Calculated properties

1. Hg7NiAs8P8 (space group No. 1): HSE calculated VBM–CBM gap 0.29 eV
2. Hf5ScN3 (space group No. 12): r²SCAN average volume per atom 15.4 Å³/atom
3. antiperovskite InLa3O (space group No. 221): r²SCAN average volume per atom 26.3 Å³/atom
4. Fe3Mn2Ge (space group No. 141), (100) surface: r²SCAN workfunction 4.31 eV
5. HfVIr (space group Cmcm), (101) surface: r²SCAN γ_surf 2.68 J/m2
6. Bi2SbTe2 (space group No. 12): r²SCAN+D4 average volume per atom 34.2 Å³/atom
7. half-Heusler LiZnAs (space group F-43m): HSE average volume per atom 17.4 Å³/atom
8. Sr3Sb4 (space group No. 43), (010) surface: r²SCAN+rVV10 γ_surf 0.58 J/m2
9. Ni12K2As7 (space group No. 174): GGA-PBEsol elastic shear modulus 44 GPa, Young modulus 119 GPa
10. CoMgGe2O6 (space group No. 15): r²SCAN+U elastic shear modulus 66 GPa, Young modulus 170 GPa
11. Hg2SrO2Cl2 (space group No. 14): r²SCAN average volume per atom 20.6 Å³/atom
12. CuPr3Si3 (space group No. 44): GGA-PBEsol average volume per atom 22.3 Å³/atom
13. CoSi15N32 (space group No. 148): r²SCAN average volume per atom 7.3 Å³/atom
14. ULi3O4 (space group No. 139), gap: HSE06, wavelength: 589, thickness: 500: r²SCAN calculated Kane energy at the minimum direct band gap 0.00 eV
15. V2BN (space group No. 63): r²SCAN density 5.98 g/cm3, decomposition energy (negative if stable) 41 meV/atom, cohesion energy 6.18 eV/atom, density of states at the Fermi energy 0.43 per eV per atom
16. Co7Ti2 (space group No. 69), (111) surface: r²SCAN workfunction 3.75 eV
17. Ti2InN (space group P63/mmc): DFT-LDA average volume per atom 13.6 Å³/atom
18. TbRbS2 (space group No. 166): r²SCAN+rVV10 density 4.71 g/cm3, decomposition energy (negative if stable) -193 meV/atom
19. cubic HfO2 (space group Fm-3m): r²SCAN0 average volume per atom 10.7 Å³/atom [experiment: volume 11.15 Å³/atom (diffraction)]
20. BST50 (BaSrTi2O6) (space group No. 107): HSE net magnetization 0.00 μB/atom
21. ScSbSe3 (space group R3m): vdW-DF3-opt2 formation energy per atom -0.98 eV/atom
22. In2Te5(II) (space group C2/c): r²SCAN+rVV10 barrier height for layer gliding 4.25 meV Å⁻²
23. Bi4P2Te3 (space group No. 164): rev-vdW-DF2 net magnetization 0.00 μB/atom
24. SnSc2Se4 (space group No. 227): r²SCAN+rVV10 density 4.56 g/cm3, decomposition energy (negative if stable) 102 meV/atom, cohesion energy 4.67 eV/atom